Computed values

The (1 1 0) surface plane of RuFe2Ni (P4/mmm) (t_film = 4.2 Å) was studied in DFT-PBEsol, where its DOS within ~0.2 eV of EF equals 1.406 states/eV per atom, its spin polarization P close to the Fermi level equals 7.23 % and its maximum atom-resolved spin moment equals 3.112 μB.
Within DFT-PBEsol, the (1 1 1) surface plane of L12-ordered Au3Cu (t_film = 11.5 Å) (remark: doubtful) is found to have a DOS within ~0.2 eV of EF of 0.409 states/eV per atom.
Within DFT-PBEsol, the (10-10) surface plane of zirconium(III) nitride (ZrN) (P6_3/mmc) (t_film = 5.5 Å) is found to have a DOS within ~0.2 eV of EF of 0.375 states/eV per atom.
Within DFT-PBEsol, the (1 1 0) surface plane of triiron silicide (Fe3Si) (Fm-3m) (t_film = 3.9 Å) is found to have a DOS within ~0.2 eV of EF of 1.110 states/eV per atom, a spin polarization P close to the Fermi level of -40.22 % and a maximum atom-resolved spin moment of 2.567 μB.
The (1 1 0) surface plane of L21 TiRu2Al (t_film = 6.4 Å) was studied in DFT-r2SCAN, where its DOS within ~0.2 eV of EF equals 0.595 states/eV per atom.
Within DFT-r2SCAN, an ultrathin sheet of ZrSeTe (P3m1) (layer count 1) is found to have a DOS within ~0.2 eV of EF of 0.192 states/eV per atom.
Within rSCAN, MoReS3Se (Pm) is found to have a DOS within ~0.2 eV of EF of 0.441 states/eV per atom.
The (1 1 0) surface plane of TiGeSi (F222) (t_film = 8.5 Å) was studied in DFT (LDA), where its DOS within ~0.2 eV of EF equals 0.579 states/eV per atom.
The (10-10) surface plane of HfZr2N3 (P-3m1) (t_film = 5.5 Å) was studied in DFT (LDA), where its DOS within ~0.2 eV of EF equals 0.535 states/eV per atom.
Within DFT-PBEsol, a film, in (001) orientation, of Sr2AuC (roughly 10 angstroms thick) is found to have a DOS within ~0.2 eV of EF of 0.968 states/eV per atom.
A film, in (001) orientation, of LiTiO2 (roughly 8 Å in thickness, outermost Ti sites occupied by Ni) was studied in DFT-PBEsol, where its DOS within ~0.2 eV of EF equals 0.298 states/eV per atom, its spin polarization P close to the Fermi level equals -45.77 % and its maximum atom-resolved spin moment equals 1.055 μB.
A film, in (10-10) orientation, of PtSb (roughly 11 Å in thickness, outermost Sb sites occupied by Sn) was studied in DFT-PBE, where its DOS within ~0.2 eV of EF equals 0.453 states/eV per atom.
Within DFT (LDA), the (1 0 0) surface plane of ZrVSi (P4/nmm) (t_film = 9.2 Å) is found to have a DOS within ~0.2 eV of EF of 0.897 states/eV per atom.
Within DFT-PBEsol, a film, in (0001) orientation, of vanadium disilicide (VSi2) (roughly 10 Å in thickness, outermost V sites occupied by Ta) (remark: doubtful) is found to have a DOS within ~0.2 eV of EF of 0.690 states/eV per atom.
AuIn (P4/mmm) was studied in PBE+rVV10L, where its DOS within ~0.2 eV of EF equals 0.314 states/eV per atom and its avg. Fermi velocity vF equals 11.57 10⁵ m/s.
Within DFT-PBEsol, the (1 0 0) surface plane of PdAg2 (C2/m) (t_film = 4.6 Å) is found to have a DOS within ~0.2 eV of EF of 0.423 states/eV per atom.
Within DFT-PBEsol, the (0 0 1) surface plane of PdPtTe2 (C2/m) (t_film = 6.8 Å) is found to have a DOS within ~0.2 eV of EF of 0.539 states/eV per atom.
Within DFT-r2SCAN, the (110) surface of W4Mo3 (I4/mmm) (6.7 Å film) (remark: doubtful) is found to have a DOS within ~0.2 eV of EF of 0.918 states/eV per atom.
CeSi (Pnma) was studied in DFT-PBEsol, where its DOS within ~0.2 eV of EF equals 2.780 states/eV per atom, its spin polarization P close to the Fermi level equals 43.54 % and its maximum atom-resolved spin moment equals 0.440 μB.
Within BLYP, L12 Ni3Fe is found to have a DOS within ~0.2 eV of EF of 0.742 states/eV per atom, an avg. Fermi velocity vF of 3.294 10⁵ m/s, a spin polarization P close to the Fermi level of -60.90 % and a maximum atom-resolved spin moment of 2.827 μB. Experiment gives it an ordered moment of 2.97 μB (for Fe, neutron diffraction).
Within rSCAN, Ga2Cu (Fm-3m) is found to have a DOS within ~0.2 eV of EF of 0.292 states/eV per atom and an avg. Fermi velocity vF of 12.97 10⁵ m/s.
WGeSi (I4mm) was studied in DFT-PBEsol, where its DOS within ~0.2 eV of EF equals 0.181 states/eV per atom and its avg. Fermi velocity vF equals 4.716 10⁵ m/s.
Li2Au5 (C2/m) was studied in PBE+rVV10L, where its DOS within ~0.2 eV of EF equals 0.280 states/eV per atom.
rock-salt lanthanum monoarsenide was studied in PBE+SOC (remark: doubtful), where its DOS within ~0.2 eV of EF equals 0.100 states/eV per atom.
HfNb2CN2 (P-3m1) was studied in DFT-PBEsol, where its DOS within ~0.2 eV of EF equals 0.360 states/eV per atom.
The (1 0 0) surface plane of TiWNi4 (C2/m) (t_film = 15.4 Å) was studied in DFT-PBEsol, where its DOS within ~0.2 eV of EF equals 0.827 states/eV per atom.
Within DFT-r2SCAN, the (110) surface of MoCrAl (I4mm) (6.6 Å film) (remark: doubtful) is found to have a DOS within ~0.2 eV of EF of 0.744 states/eV per atom.
Within DFT-PBE, the (100) surface of HfNb3N4 (Imm2) (4.5 Å film) is found to have a DOS within ~0.2 eV of EF of 0.683 states/eV per atom.
A film, in (111) orientation, of La3Mg (roughly 12 Å in thickness, outermost La sites occupied by Y) was studied in DFT-PBEsol (remark: doubtful), where its DOS within ~0.2 eV of EF equals 1.668 states/eV per atom.
The (0 1 0) surface plane of FeNiB2 (Amm2) (t_film = 8.7 Å) was studied in DFT-PBE, where its DOS within ~0.2 eV of EF equals 0.520 states/eV per atom, its spin polarization P close to the Fermi level equals -17.09 % and its maximum atom-resolved spin moment equals 2.054 μB.
Within DFT-PBEsol, the (11-20) surface plane of TiCrSb2 (P-3m1) (t_film = 6.1 Å) is found to have a DOS within ~0.2 eV of EF of 0.646 states/eV per atom, a spin polarization P close to the Fermi level of 11.52 % and a maximum atom-resolved spin moment of 3.085 μB.
Within DFT-PBE, the (0 0 1) surface plane of AuCd-type MoPt (t_film = 14.7 Å) is found to have a DOS within ~0.2 eV of EF of 0.837 states/eV per atom.